Crystal; Symmetry; Case; measured; Method; Remark; Result
VFeCoGa; F-43m; biaxially strained by +0.8% in the (001) plane; -; PBEsol+SOC; -; magnetization M 0.24 μB per atom
HfPtRhIn; F-43m; -; -; DFT-PBEsol; -; volume 17.0 Å³/atom
Tl2TeSeO6F2; Pm; -; -; DFT-HSE06; -; calculated band gap Eg 2.58 eV
HfSn2S4Se2; Cm; +2.4% biaxial strain in the (001) plane; -; r²SCAN+D3(BJ); -; volume 24.8 Å³/atom
CuIr2; P-3m1; -; -; PET-OMat-S (machine-learned potential); -; frequency of the lowest Γ-point optical mode (negative values denote imaginary frequencies) 105.2 cm^-1
ZrGe2O6; P-31m; -; -; rigid-ion Morse (force field); without LO-TO splitting; ω_max(Γ) 913 cm^-1
Cr7Ir; I4/mmm; -; -; WC; doubtful: the run may have ended in a false, metastable or unconverged electronic or spin state; "average DOS within approximately ±0.2 eV of the Fermi level 1.414 states/eV per atom; largest local magnetic moment (spin contribution) 0.000 μ_B"
TiAuIn2; P4/mmm; -; -; DFT-PBEsol; without LO-TO splitting; ω_max(Γ) 227 cm^-1
Ti3Se5Te; P3m1; -; -; vdW-DF-cx; -; average DOS within approximately ±0.2 eV of the Fermi level 0.346 states/eV per atom
Y2VAsO8; I-4m2; -; -; HLE16; -; average electron effective mass 3.00 m_0
ZrCuAg; P4/nmm; on the lattice of ZrPdAg; -; DFT-r2SCAN; -; "average DOS within approximately ±0.2 eV of the Fermi level 0.504 states/eV per atom; directionally averaged bare plasma frequency 3.939 eV; basal-plane Drude plasma energy ħω_p 4.018 eV; c-axis Drude plasma frequency 3.776 eV; ρ × λ (directional average) 15.38 10⁻¹⁶ Ω m²; ρ0λ within the basal plane 15.12 10⁻¹⁶ Ω m²"
Zn2InGa3O8; R-3m; -; -; DFT-r2SCAN; -; volume 10.9 Å³/atom
NH4At; Imm2; +2% (001) biaxial strain, out-of-plane dimension fixed; -; N12; -; "elastic strain energy 0.247 meV per atom; half-trace of the in-plane stress tensor (compression negative) 0.363 GPa"
Sr2MnO3; Immm; -; -; PBEsol+DMFT; -; "max. long-lived d moment (PM state) 4.611 μ_B; largest equal-time local magnetic moment of any d shell 4.652 μ_B"
RuNiGe; P4/nmm; -; -; r²SCAN+rVV10; -; volume 13.0 Å³/atom
B2 FeSi; -; biaxially strained by -1% in the (110) plane; unstrained FeSi (B20, P213): band gap = 0.06 eV (approximate value); HSE12s; -; calculated band gap Eg 0.00 eV
CsPdI3; C2/m; -; -; DFT (LDA); -; frequency of the lowest Γ-point optical mode (negative values denote imaginary frequencies) 25.33 cm^-1
SnTiSe2Te2; P3m1; -; -; r²SCAN+D3(BJ); without LO-TO splitting; ω_max(Γ) 273 cm^-1
LiTl2AlCl6; Fm-3m; -; -; DFT-PBEsol; without LO-TO splitting; ω_max(Γ) 356 cm^-1
Mg6CuZn; I4/mmm; -; -; PET-OMat-S (machine-learned potential); -; volume 19.7 Å³/atom
hcp Au; -; -1% axial strain in the [11-20] direction; unstrained Au (P63/mmc): volume = 17.77 Å³/atom (diffraction); DFT-PBEsol; -; volume 17.0 Å³/atom
Sr6AlFeO2; Fm-3m; -0.5% uniaxial strain along [111]; -; DFT-PBEsol; -; "a-axis length 10.15 Å; density ρ 4.074 g/cm³; mean nearest-neighbour distance 2.745 Å; shortest Sr–neighbor distance in the first coordination shell 2.536 Å; maximum first-shell bond length around strontium 2.537 Å; mean ε_trans 0.097 %"
ordered SnS0.8Se0.2; R-3m; constrained to the Pb5S4Se lattice; -; DFT-r2SCAN; without LO-TO splitting; ω_max(Γ) 205 cm^-1
MnV3P2; I4mm; -; -; DFT-r2SCAN; -; volume 12.9 Å³/atom